First-principles data

Task: estimate the PBE+D3(BJ) result for the point defect Nb_V in VMoS4 (P-6m2) (site fraction 1/4).
Answer: near-Fermi-level density of states (DOS, window half-width ≈ 0.4 eV) 0.296 states/eV per atom, spin polarisation near the Fermi level -16.42 %, M_tot per cell 2.895 Bohr magnetons and maximum site-projected spin moment 0.745 Bohr magnetons

Q: What does LDA give for the neutral point defect O_i in ordered Sn0.5Ge0.5O (P4/nmm) (32-atom host supercell, chemical potentials taken from the elemental phases)?
A: The defect formation enthalpy ΔH_f is -2.62 eV.

Task: estimate the r2SCAN result for ordered CaW0.5Mo0.5O4 (I-4).
Answer: hole effective mass m_h* harmonically averaged over directions 2.232 m₀

Q: What does PBEsol give for the (100) SnPb4Se5 surface (I4/mmm) (8.6 Å thick layer)?
A: The electron affinity (EA) is 3.75 eV.

Q: What does PET-MAD-S 1.6 (machine-learned potential) give for the (010) ordered Zr0.5Ti0.5Si2 surface (Pmmn) (7.2 Å thick layer)?
A: The γ_surf is 1.74 J m-2.

Q: What does PET-OMat-S (machine-learned potential) give for NiPdSi2 (Pmc21)?
A: The V/N is 13.5 Å3/atom.

Task: estimate the vdW-DF-cx result for Ta2Se3S2 (C2/m).
Answer: heat of formation -0.83 eV per atom

Task: estimate the MACE-MPA-0 (machine-learned potential) result for the (001) B20 manganese monosilicide surface (4.4 Å thick layer).
Answer: γ_surf 1.83 J m-2

Q: What does PBEsol give for Ni2Pd4Si3 (Amm2)?
A: The a-axis lattice constant is 3.458 Å, the b-axis length is 10.61 Å, the c lattice constant is 6.305 Å, the density is 9.005 g/cc, the mean nearest-neighbour distance is 2.362 Å and the shortest interatomic distance is 2.306 Å.

Q: What does revPBE give for the neutral point defect Vac_B (site 2 of 2) in VScB4 (Pmmm) (24-atom host supercell, chemical potentials taken from the elemental phases) (remark: doubtful: it includes the strain energy of another functional's geometry)?
A: The defect formation enthalpy ΔH_f is 2.95 eV.

Task: estimate the LDA result for the (001) AgTi2 surface (I4/mmm) (11.9 Å thick layer).
Answer: mean nearest-neighbour distance 2.786 Å, vertical distance between the film's topmost and bottommost nuclei 9.798 Å and shortest interatomic distance 2.737 Å

Q: What does optB88-vdW give for Hf3CN2 (P21/m)?
A: The near-Fermi-level density of states (DOS, window half-width ≈ 0.4 eV) is 0.254 states/eV per atom.

Experiment gives the (110) surface of GaP (F-43m) an ionisation energy of 6.01 eV ((110) face).
Q: What does r2SCAN give for a (110) slab of gallium phosphide (GaP) (5.8 Å thick layer)?
A: The valence band maximum below the vacuum level is 5.65 eV.

Q: What does LDA give for ordered SrHf0.5Zr0.5S2O (C2/m)?
A: The mean nearest-neighbour (NN) distance of oxygen for a coordination number of 2 is 2.053 Å and the mean nearest-neighbour (NN) distance of sulfur for a coordination number of 2 is 2.485 Å.

Task: estimate the PBEsol result for the point defect Cl_S (site 1 of 5) in a sheet of Sn4TiS10 (Cl doping level: 5%).
Answer: calculated max. energy gap near E_F 0.722 eV and calculated E_gap (HOMO-LUMO) 0.000 eV

Q: What does vdW-DF-cx give for an atomically thin sheet of BiSbSe2Te (C2/m) (2L)?
A: The electron affinity (EA) is 4.85 eV.

Q: What does LDA give for a neutral S-on-Se antisite in a sheet of SnPbSSe (36-atom cell) (remark: doubtful)?
A: The electron affinity (EA) is 3.69 eV.

Q: What does PBE give for the (001) surface of MnP-type NiSi (Pnma) (14.0 Å film)?
A: The mean nearest-neighbour distance is 2.286 Å, the vertical distance between the film's topmost and bottommost nuclei is 12.79 Å and the shortest interatomic distance is 2.264 Å.

Q: What does PBEsol give for Zr5HfCN5 (Cm)?
A: The V/N is 11.9 Å3/atom.

Task: estimate the LDA result for a sheet of Fe2SSe (P4mm) (2 layers) (remark: doubtful).
Answer: WF 5.05 eV

Task: estimate the rev-vdW-DF2 result for the neutral point defect V_Mo (site 1 of 2) in Mo2WNbSe8 (Pmm2) (24-atom host supercell, chemical potentials taken from the elemental phases).
Answer: defect formation enthalpy ΔH_f 5.07 eV

Q: What does revPBE give for Mg3CaF8 (Pm-3m) (remark: doubtful: the cell and its end members may not have kept one structure)?
A: The mixing enthalpy with respect to Fm-3m CaF2 and Fm-3m MgF2 is 32.77 meV atom⁻¹.

Task: estimate the PBEsol+D3 result for the neutral point defect Se_In (site 2 of 2) in epsilon-indium monoselenide ((0001)-oriented, in-plane biaxial strain of +2%, supercell size 32 atoms) (remark: doubtful: the moment doesn't fit the electron count, so bands are partly filled on this k-mesh).
Answer: M_tot per cell 0.584 Bohr magnetons and maximum site-projected spin moment 0.273 Bohr magnetons

Q: What does PBE+D3(BJ) give for an atomically thin sheet of YCI (C2/m) (2L)?
A: The cleavage energy is 0.29 J m-2.

Q: What does PW91 give for delafossite PdCoO2 (R-3m) (remark: doubtful)?
A: The near-Fermi-level density of states (DOS, window half-width ≈ 0.2 eV) is 0.181 states/eV per atom and the mean magnitude of the group velocity on the Fermi surface is 4.772 10⁵ m/s.

Task: estimate the PBEsol result for Ti2C (R-3m).
Answer: heat of formation -0.71 eV per atom

Q: What does MACE-MPA-0+D3(BJ) (machine-learned potential) give for the neutral point defect Y_Sc (site 1 of 2) in AlYSc2O6 (Cm) (30-atom host supercell, chemical potentials taken from the elemental phases)?
A: The defect formation enthalpy ΔH_f is 0.54 eV.

Task: estimate the PBE+D3(BJ) result for an atomically thin sheet of 3R-niobium disulfide (4L).
Answer: cleavage energy 0.58 J m-2

Q: What does PBEsol give for the neutral point defect V_La in hexagonal lanthanum oxysulfide (simulation box of 30 atoms)?
A: The average outward breathing displacement of the defect's nearest neighbours is 0.347 Å and the largest displacement of a host atom is 0.361 Å.

Task: estimate the PBE+D3(BJ) result for an atomically thin sheet of tetradymite-type Sb2SeTe2 (R-3m) (3L).
Answer: cleavage energy 0.46 J m-2

Task: estimate the LAK result for Al4NiCuCo2Ru4 (C2/m) (remark: doubtful: it includes the strain energy of another functional's geometry).
Answer: heat of formation -0.34 eV per atom

Task: estimate the r2SCAN result for a neutral Au vacancy in B2 ZnAu (Pm-3m) (32-atom cell).
Answer: average outward breathing displacement of the defect's nearest neighbours -0.078 Å and largest displacement of a host atom 0.078 Å